DFT results

With DFT (r2SCAN), we obtain for Cs$_{2}$Sn$_{2}$O$_{3}$ [No. 199] a calculated band gap of 1.8 eV. With DFT (r2SCAN), we obtain for pyrochlore Ca$_{2}$Ir$_{2}$O$_{7}$ a formation energy of -1.8 eV/atom. Calculations on Ag$_{8}$Mg$_{3}$Ga$_{4}$TaF$_{28}$ [No. 1] with DFT (r2SCAN) (remark: the magnetic order is undecided) yield a largest atomic moment of 0.39 μB, a magnetisation of 0.02 T and a lead of parallel spins over the best other order of 0.0 meV per magnetic atom. With an optimally tuned hybrid with spin-orbit coupling, we obtain for trizinc divanadate (Zn$_{3}$V$_{2}$O$_{8}$) [No. 64] a calculated band gap of 4.7 eV. As measured, Zn3V2O8 (Cmce) has a band gap of 2.96 eV (powder, UV-vis absorption edge with integrating sphere). Calculations on SrPbCdO$_{4}$ [No. 10] with hybrid DFT (HSE06) yield a formation energy of -1.5 eV/atom. Calculations on Cu$_{2}$Ga$_{2}$Se$_{3}$S [No. 5] with an optimally tuned hybrid with spin-orbit coupling yield a calculated band gap of 1.7 eV. In experiments on CuGaS0.5Se1.5 (alloy, I-42d), the band gap is 1.87 eV (experimental value quoted from Samanta). Calculations on Cr$_{3}$MnGa$_{2}$ [No. 99] with DFT (r2SCAN) (remark: the magnetic order is undecided) yield a largest atomic moment of 3.49 μB, a magnetisation of 0.07 T and a size of the spin polarisation at Fermi level of 12 %. With r2SCAN+rVV10, we obtain for Pd$_{2}$S$_{3}$ [No. 63] a volume of 20 Å³/atom. With r2SCANh, we obtain for Y$_{8}$MnSc$_{18}$N$_{27}$ [No. 12] a formation energy of -2.0 eV/atom. With r2SCAN+rVV10, we obtain for Si4TeSe3 [Pmn21] a volume of 22 Å³/atom. With DFT (PBEsol), we obtain for Y$_{4}$Si$_{3}$ [No. 220] (compare: mixture) a volume in PBEsol of 23.34 Å³ per atom and a formation energy in PBEsol of -0.791 eV per atom. Calculations on the (001) surface of Pd4CdSi2 [P42/mnm] with DFT (r2SCAN) yield a surface energy of 1.3 J/m2. With r2SCAN+rVV10, we obtain for ScSbTe$_{3}$ [No. 62] a magnetic moment of 0.0 μB/atom. Calculations on the point defect V$_{\mathrm{Hg}}^{×}$ in CuHg$_{2}$AlSe$_{4}$ [No. 82] with r2SCAN+rVV10 with the RPA's correction yield an energy of a vacancy of Hg with the RPA's correction of 1.30 eV. With r2SCAN+rVV10, we obtain for Y$_{5}$CuPb$_{3}$ [No. 193] a calculated band gap of 0.0 eV. With DFT (r2SCAN), we obtain for CeTc$_{4}$P$_{2}$ [No. 136] (remark: the magnetic order is undecided) a magnetic moment of 0.0 μB/atom. Calculations on SrLa2Cu6 [P6/mmm] with DFT (r2SCAN) yield a shear modulus of 16 GPa and a Young's modulus of 45 GPa. With DFT (r2SCAN), we obtain for Sc$_{8}$RuCu$_{2}$ [No. 12] an energy of the cheapest swap of two unlike atoms of 0.93 eV. With DFT (r2SCAN), we obtain for LiHgAsO$_{4}$ [No. 62] a magnetic moment of 0.0 μB/atom. With DFT (r2SCAN), we obtain for the (010) surface of ZrCuSn [Pnma] a work function of 4.2 eV. With LDA against the same mixture relaxed again, we obtain for Cu2GeTe3 [Imm2] (compare: mixture) an energy in LDA above the mixture of its competing phases of 19 meV per atom. With DFT (r2SCAN), we obtain for NiRh$_{2}$F$_{9}$ [No. 150] a density of 4.84 g/cm³, an energy above competing phases of 57 meV/atom, a cohesive energy of 3.79 eV/atom and a states at Fermi level of 0.39 per eV per atom. With r2SCAN+rVV10, we obtain for Al$_{8}$As$_{7}$N [No. 5] (ISPIN = 1) a density of 3.79 g/cm³ and a cohesive energy of 4.16 eV/atom. Calculations on the (211) face of PtGe$_{32}$Si$_{31}$ [No. 215] with DFT (r2SCAN) yield a surface energy of 1.3 J/m2. With DFT (r2SCAN), we obtain for the point defect He$_{\mathrm{i}}$ in Pd$_{4}$Ge [No. 2] a binding energy of one added He atom of -2.72 eV, a volume that one added He atom takes up of 14.6 Å³ and a change of the cell's net moment with one He atom added of 0.00 μB. Calculations on Na$_{2}$Pt$_{2}$As [No. 15] with DFT (r2SCAN) yield a density of 8.48 g/cm³, an energy above competing phases of 32 meV/atom, a cohesive energy of 3.83 eV/atom and a states at Fermi level of 0.13 per eV per atom. Calculations on Co2PdPt3 [P4/mmm] with DFT (r2SCAN) yield a largest atomic moment of 2.24 μB, a magnetisation of 0.79 T, a size of the spin polarisation at Fermi level of 54 % and a lead of parallel spins over the best other order of 13 meV per magnetic atom. With DFT (r2SCAN), we obtain for VFeAs₂ [Pmc2₁] a largest atomic moment of 2.58 μB, a magnetisation of 0.00 T, a size of the spin polarisation at Fermi level of 0.00 % and a lead of parallel spins over the best other order of -38 meV per magnetic atom. With r2SCAN+rVV10, we obtain for the point defect V$_{\mathrm{In}}^{×}$ in In$_{5}$SnSb$_{3}$Te [No. 1] (In-rich conditions) a formation energy of 2.0 eV. Calculations on LaAg(IO$_{3}$)$_{4}$ [No. 9] with r2SCAN+rVV10 yield a density of 5.50 g/cm³, an energy above competing phases of 7 meV/atom and a cohesive energy of 3.55 eV/atom. With r2SCAN+rVV10, we obtain for ScIn3S6 [I41/amd] a volume of 23 Å³/atom. With hybrid DFT (HSE06), we obtain for Zn$_{3}$ScGaO$_{6}$ [No. 160] a volume of 12 Å³/atom.